First-principles data

Formula, Symmetry, Case, Method, Remark, Result, experimental value
NaSr3Sb2H(100), Immm, 9.4-Å-thick slab, DFT (r2SCAN), -, slab thickness between the outermost nuclei 8.502 Å; minimum distance between any two atoms 2.194 Å, -
Ag4Sn3Se8, R-3m, -, DFT (r2SCAN), -, density of states N(E) averaged over approximately EF ± 0.4 eV 0.245 states/eV per atom, -
PtPd4Cu4(100), I4/mmm, 8.0-Å-thick slab, DFT (r2SCAN), -, density of states N(E) averaged over approximately EF ± 0.2 eV 1.045 states/eV per atom, -
Sc3Au2CuZn3, P-62m, -, DFT (r2SCAN), -, formation energy per atom -0.59 eV atom⁻¹, -
In3Sn(100), I4/mmm, 4.7-Å-thick slab, DFT (r2SCAN), -, surface energy γ 0.44 J/m², -
CsHgAlF6, P312, "neutral interstitial hydrogen, 27-atom simulation cell", DFT (r2SCAN), -, maximum atomic displacement in the host lattice 1.151 Å, -
Ga2AlAsSe3(010), Cm, 9.7-Å-thick slab, MGGAC, doubtful: the cell's symmetry or starting geometry may have kept it from a lower structure, calculated bandgap energy 1.74 eV, -
CoAuCu4Sn6, C2/m, -, DFT-PBEsol, -, "density of states N(E) averaged over approximately EF ± 0.4 eV 0.406 states/eV per atom; shear modulus (VRH average) 45.72 GPa; Young's modulus E in the Hill approximation 119.3 GPa; VRH Poisson's ratio 0.305; speed of sound (longitudinal, polycrystalline) 4.224 km s⁻¹; vt (polycrystal) 2.239 km s⁻¹", -
Ag2Cu5Al5, P3m1, -, hybrid DFT (HSE06), -, density of states N(E) averaged over approximately EF ± 0.4 eV 0.264 states/eV per atom, -
K2PbZrTe4, P2/m, "neutral vacant lead site, 32-atom simulation cell", rVV10, -, calculated width of the largest electronic gap close to EF 0.468 eV; calculated occupied-unoccupied gap 0.000 eV, -
melilite-type K2CoV2O7, -, "neutral vacant oxygen site (next to 1 Co and 1 V), 24-atom simulation cell", DFT (r2SCAN), -, mean outward NN displacement Δr around the defect -0.191 Å; maximum atomic displacement in the host lattice 1.481 Å, -
RbBS3, P21/c, -, DFT-PBEsol, -, mean atomic volume 23.1 Å^3/atom, volume 23.33 Å³/atom (diffraction)
Pb6Cd2SeTe7, Pm, "neutral vacant lead site (site 1 of 6), 32-atom cell, μi = μi(pure element)", DFT-PBEsol, -, energy of formation 1.67 eV, -
Magnéli phase Ti4O7, -, -, DFT (r2SCAN), -, density of states N(E) averaged over approximately EF ± 0.4 eV 0.488 states/eV per atom; DOS spin polarization near EF 30.61 %; highest spin moment of any atom 0.390 μ_B, -
CuInTe2, Pmn21, "(100) surface, 4.4 Å film", GW (G0W0@PBE), -, calculated bandgap energy 1.78 eV, "bulk CuInTe2 (chalcopyrite, I-42d): band gap 0.95 eV (298 K)"
Pd3Se(110), Cmcm, 13.6-Å-thick slab, DFT-PBEsol, -, workfunction 4.95 eV, -